Calculated properties

CoCu$_{2}$Al$_{4}$ [C2/m], +1% biaxial strain in the (001) plane / MACE-MPA-0 (machine-learned potential) / ΔE vs. the undeformed cell 1.170 meV/atom / mean in-plane stress (negative in compression) 1.359 GPa
RbUO$_{3}$Cl [P2$_{1}$/m] / revTPSS (remark: doubtful: it includes the strain energy of another functional's geometry) / ΔH$_{f}$ -2.6 eV per atom
Cr$_{2}$Pt$_{2}$AgAu$_{3}$ [Fmmm] / DFT-HSE06 / computed E$_{g}$ 0.0 eV
MgSn2ZnO4 [Pmm2] / DFT-HSE06 / computed minimum vertical band gap 0.537 eV
ordered MoS$_{0.5}$Se$_{1.5}$ [P3m1], +1.5% biaxial strain in the (0001) plane / r2SCAN+D3(BJ) / ΔE vs. the undeformed cell 6.214 meV/atom / mean in-plane stress (negative in compression) 3.437 GPa
Zr$_{5}$In$_{2}$Ge [I4/mmm] / PET-OMat-S (machine-learned potential) / wavenumber of the lowest-lying optical phonon at the Brillouin zone centre (negative if imaginary) 91.47 cm^-1
ordered Cd$_{0.5}$Zn$_{0.5}$Te [R3m], -2% biaxial strain in the (0001) plane / optB88-vdW / wavenumber of the lowest-lying optical phonon at the Brillouin zone centre (negative if imaginary) 30.28 cm^-1
InGa3Al2N6 [C222], -1% biaxial strain in the (001) plane / DFT-PBEsol / wavenumber of the lowest-lying optical phonon at the Brillouin zone centre (negative if imaginary) 145.7 cm^-1 / direction-averaged optical dielectric constant 5.766 / isotropically averaged refractive index n(λ → ∞) 2.401
Pt5InAl4 [P4/mmm] / RPA@r2SCAN / ΔH$_{f}$ -0.9 eV per atom
Fe$_{2}$ZnSn$_{4}$ [R$\bar{3}$m] / DFT-PBEsol (remark: not the ground state) / magnetic moment per atom 0.3 μ_B/atom
α-Fe$_{2}$O$_{3}$ [R$\bar{3}$c], at 10 GPa / vdW-DF-cx (remark: doubtful: the result may owe much to the strain of another method's geometry) / magnetic moment per atom 0.4 μ_B/atom [experimental value: Fe2O3 (α (hematite), R-3c) at ambient pressure: saturation moment per atom = 0.002 μB (in a saturating field, along perpendicular to [111], weak ferromagnetic moment of canted antiferromagnet)]
Ba$_{6}$Pd$_{5}$O$_{15}$ [R32] / DFT-r2SCAN / ΔH$_{f}$ -1.8 eV per atom
Mg$_{3}$BN$_{3}$ [P4/mmm], -0.75% biaxial strain in the (100) plane / SOGGA11 / ΔE vs. the undeformed cell 1.204 meV/atom / mean in-plane stress (negative in compression) -2.214 GPa
C$_{20}$H$_{20}$S$_{2}$ [P$\bar{1}$], at 2 GPa / rVV10 / volume per atom 8 A^3/atom [experimental value: C20H20S2 (P-1) at ambient pressure: volume = 10.03 Å³/atom (300 K, diffraction)]
C$_{14}$H$_{18}$Br$_{2}$At$_{2}$N$_{2}$ [P$\bar{1}$], +1.5% uniaxial strain along [100] / DFT-PBEsol / ΔE vs. the undeformed cell -0.026 meV/atom / σ (uniaxial, tension positive) 0.067 GPa
Zn$_{4}$N$_{2}$Se [Cmcm] / PET-OMat-S (machine-learned potential) / wavenumber of the lowest-lying optical phonon at the Brillouin zone centre (negative if imaginary) -140.0 cm^-1